Simulation summary

According to r²SCAN, Pt5Ge2 [C2/c] has an unscreened plasma frequency ω<sub>p</sub> from the r²SCAN functional of 3.36 eV, a line resistivity at 8 nm linewidth and 300 K (square cross-section, r2SCAN) of 44.9 μΩ-cm, a phonon-limited resistivity at 77 K from the Ziman formula (r2SCAN) of 8.41 μΩ-cm, a Drude relaxation time at room temperature (r2SCAN) of 10.1 fs, a r2SCAN phonon-limited TCR at room temperature of 0.349 % per K and an electrical resistivity anisotropy ratio (max/min) of 1.80. At the HSE level, ScBeCF [R-3m, No. 166] shows a calculated min. direct gap of 3.10 eV. According to HSEsol, RbTlHg<sub>2</sub>Cl<sub>6</sub> [P4/mmm, No. 123] has a calculated band gap E<sub>g</sub> of 2.83 eV. According to r²SCAN, Mo<sub>5</sub>Si<sub>2</sub>As [I4/mcm, No. 140] has a density of 8.71 g/cm³, an E<sub>hull</sub> (compound itself excluded from the hull) of 155 meV/atom, a cohesive energy E<sub>c</sub> of 5.25 eV atom⁻¹ and a density of states at the Fermi level of 0.77 per eV per atom. At the r²SCAN+U level, NaNi<sub>2</sub>O<sub>4</sub> [P2/m, No. 10] shows a B<sub>0</sub> of 96 GPa. At the r²SCAN+U level, Ca<sub>2</sub>VWO<sub>6</sub> [P2<sub>1</sub>/c, No. 14] shows a max. atomic moment of 1.99 μ_B, a J<sub>s</sub> of 0.00 T and an energy of the lowest non-ferromagnetic order relative to the ferromagnetic state of -27.6 meV per magnetic atom. At the r²SCAN+rVV10 level, CuAu-ordered AgInS<sub>2</sub> shows a net spin moment of 0.00 μ_B/atom. According to r²SCAN, with independent particles, TiW<sub>3</sub>P<sub>4</sub> [P-6m2, No. 187] has a film k at 365 nm of 2.89 and a real part of the film's complex refractive index at 365 nm of 3.39. At the HSE level, NaLiCu2H4 [I-42m] shows a net spin moment of 0.00 μ_B/atom. At the r²SCAN level, the (102) surface of Ti2MoCu [P4/mmm] shows a work function φ of 4.26 eV. At the r²SCAN level, GaAlO<sub>3</sub> [Pna2<sub>1</sub>, No. 33] shows a density of 5.00 g/cm³, an E<sub>hull</sub> (compound itself excluded from the hull) of 27 meV/atom and a cohesive energy E<sub>c</sub> of 5.66 eV atom⁻¹. According to r²SCAN, pyrochlore La<sub>2</sub>Sn<sub>2</sub>O<sub>7</sub> has a mean atomic volume of 14.0 Å3/atom. According to HSE, Li<sub>3</sub>TaO<sub>4</sub> [P2/c, No. 13] has a calculated band gap E<sub>g</sub> of 6.23 eV. As measured, Li3TaO4 (alloy, Fm-3m) has a band gap of 4.65 eV. At the r²SCAN level, KNaTlBi [P4/nmm, No. 129] shows a calculated band gap E<sub>g</sub> of 0.83 eV. At the r²SCAN level, ScB<sub>3</sub> [P6/mmm, No. 191] shows a degree of current spin polarization (negative when minority-spin dominated) of 0.00 %, a lowest Drude plasma frequency in any crystal direction of 2.81 eV, a maximum plasma frequency over all directions of 3.48 eV, a resistivity scaling figure of merit ρ<sub>0</sub> × λ of 19.8 10⁻¹⁶ Ω m², a ρ × λ (best axis) of 18.3 10⁻¹⁶ Ω m² and a highest ρλ among the transport axes of 23.8 10⁻¹⁶ Ω m². According to r²SCAN+U, PtTi<sub>3</sub>O<sub>8</sub> [P-42<sub>1</sub>m, No. 113] (temperature: 300) has a lattice thermal conductivity along the most conductive direction at room temperature (BTE, r2SCAN+U) of 8.59 W/(m·K), an average κ<sub>L</sub> at room temperature without isotope scattering (r2SCAN+U, phonon BTE) of 6.98 W/(m·K), a relative weight of four-phonon processes in the scattering of heat-conducting phonons at room temperature (r2SCAN+U Boltzmann transport) of 8.1 %, a Λ<sub>50</sub> (r2SCAN+U phonon BTE, 300 K) of 27.2 nm, a BTE-calculated LTC along the a axis at room temperature using r2SCAN+U of 8.59 W/(m·K) and a lattice thermal conductivity along the b axis at room temperature (BTE, r2SCAN+U) of 8.59 W/(m·K). At the r²SCAN level, Na<sub>2</sub>BaO [P4/nmm, No. 129] shows a formation energy per atom of -1.36 eV atom⁻¹. According to r²SCAN, TaNiB [Pnma] has a formation energy per atom of -0.67 eV atom⁻¹. According to r²SCAN, CsVSe2 [P-1] has a max. atomic moment of 1.52 μ_B, a J<sub>s</sub> of 0.00 T and an energy of the lowest non-ferromagnetic order relative to the ferromagnetic state of -29 meV per magnetic atom. According to r²SCAN, double perovskite Tl<sub>2</sub>NiMnO<sub>6</sub>(100) surface has an E<sub>surf</sub> of 1.23 J/m2. At the r²SCAN level, ThSc<sub>3</sub>Ru<sub>4</sub> [R-3m, No. 166] shows a B<sub>0</sub> of 151 GPa. According to r²SCAN, SmNiH3 [Cmcm] (remark: 4f moments left out) has a max. atomic moment of 0.68 μ_B, a J<sub>s</sub> of 0.20 T, an absolute value of the spin polarization at E<sub>F</sub> of 21 % and an energy of the lowest non-ferromagnetic order relative to the ferromagnetic state of 12 meV per magnetic atom. At the r²SCAN level, Ti<sub>4</sub>NbO<sub>5</sub> [P4/mmm, No. 123] shows a mean atomic volume of 11.4 Å3/atom. At the HSE level, CsSbO<sub>3</sub> [R-3, No. 148] shows a mean atomic volume of 22.1 Å3/atom.